DFT results

formula	space group	expt.	theory	formation energy per atom [eV per atom]
KH₃F₄	R3̄c	formation enthalpy -1577 kJ/mol (298.15 K, National Bureau of Standards evaluated thermochemical data)	PBE	-1.98